Calculated properties

When a 2D slab of GeSc₂S₄ is calculated with DFT (r2SCAN), the calculated direct band gap is 1.049 eV.

We ran HSE06@PBE on Al₂SeS (Pmn2₁, #31) (-0.5% uniaxial strain parallel to [001]) and found that its calculated direct band gap is 2.434 eV.

When Al₃B₅N₈ (C2, #5) (+1.5% (100) biaxial strain) is calculated with rev-vdW-DF2, the calculated direct band gap is 2.946 eV.

When Cu₂ClI (P3m1, #156) is calculated with GW (G0W0@PBE), the calculated direct band gap is 1.072 eV.

We ran GW (G0W0@PBE) on sphalerite-type CdSe and found that its calculated direct band gap is 1.341 eV. Measurements on it find a band gap of 1.7 eV (sphalerite, 300 K, direct).

When ZnSiO₃ (C2/m, #12) (+2% uniaxial strain parallel to [010]) is calculated with DFT-PBE, the calculated direct band gap is 2.681 eV.

We ran HSE06@PBE on RbKPtI₆ (F-43m, #216) (+0.75% uniaxial strain parallel to [111]) and found that its calculated direct band gap is 0.987 eV.

We ran HSE06@PBE on InGaS₃ (R-3, #148) (-1.5% uniaxial strain parallel to [0001]) and found that its calculated direct band gap is 1.365 eV. Measurements on unstrained InGaS3 (P61) find a band gap of 2.73 eV (imaging spectroscopic ellipsometry).

We ran DFT-PBE on lithium niobite (LiNbO₂) (+1% (0001) biaxial strain) and found that its calculated direct band gap is 1.619 eV.

When cubic BaZrO₃ (Pm-3m, #221) (+2.25% strain along the [001] axis, no transverse cell relaxation) is calculated with mBJ, the calculated direct band gap is 4.338 eV. In the lab, unstrained BaZrO3 (cubic perovskite, Pm-3m) shows a smallest direct gap of 4.86 eV (UV-visible transmittance).

When ZrHf3O8 (Pmm2) is calculated with hybrid DFT (HSE06), the calculated direct band gap is 6.098 eV.

We ran GW (G0W0@PBE) on MgO (Fm-3m) and found that its calculated direct band gap is 6.885 eV. In the lab, it shows a band gap of 8.0 eV (probably optical gap).

When Cd₅S₃SeTe (Imm2, #44) (external pressure of 6 GPa) is calculated with HSE06+D3(BJ), the calculated direct band gap is 1.597 eV.

We ran PBE0@PBE on rock-salt RbI (Fm-3m, #225) (external pressure of 3 GPa) and found that its calculated direct band gap is 5.939 eV. As measured, RbI (Fm-3m) at ambient pressure has a band gap of 6.2 eV (at an uncertain temperature).

When BaSrTi₂O₆ (P4mm, #99) (+1.5% (001) biaxial strain) is calculated with optB88-vdW (remark: doubtful: the cell isn't fully relaxed), the calculated direct band gap is 2.154 eV. Measurements on BaSrTi2O6 (alloy, Pm-3m) find a smallest direct gap of 3.96 eV (film, optical transmittance).

When MgS (Fm-3m, #225) (keeping the MgSe lattice) is calculated with GW (G0W0@PBE), the calculated direct band gap is 3.804 eV.

When Sc₃GaN₄ (Cmmm, #65) is calculated with DFT-PBE, the calculated direct band gap is 0.495 eV.

When Pb₂AlNbO₆ (P4/mmm, #123) is calculated with HSE06@PBE, the calculated direct band gap is 2.466 eV.

We ran DFT (r2SCAN) on YSc₃InN₅ (Imm2, #44) (external pressure of 15 GPa) and found that its calculated direct band gap is 1.192 eV.

We ran DFT-PBEsol on Pb₂TiZrO₆ (P4/mcc, #124) and found that its calculated direct band gap is 2.066 eV.

We ran DFT-PBEsol on a 2D slab of CaAl₂S₄ and found that its calculated direct band gap is 1.665 eV.

When H₂TeO₄ (P2₁2₁2₁, #19) is calculated with PBE0@PBE, the calculated direct band gap is 4.295 eV.

When Li₂AgSb (Cmcm, #63) is calculated with WC (remark: doubtful: the gap is so narrow that the bands may be crossed or inverted), the calculated direct band gap is 0.114 eV.

We ran hybrid DFT (HSE06) on YAl₅N₆ (P2/m, #10) and found that its calculated direct band gap is 3.137 eV.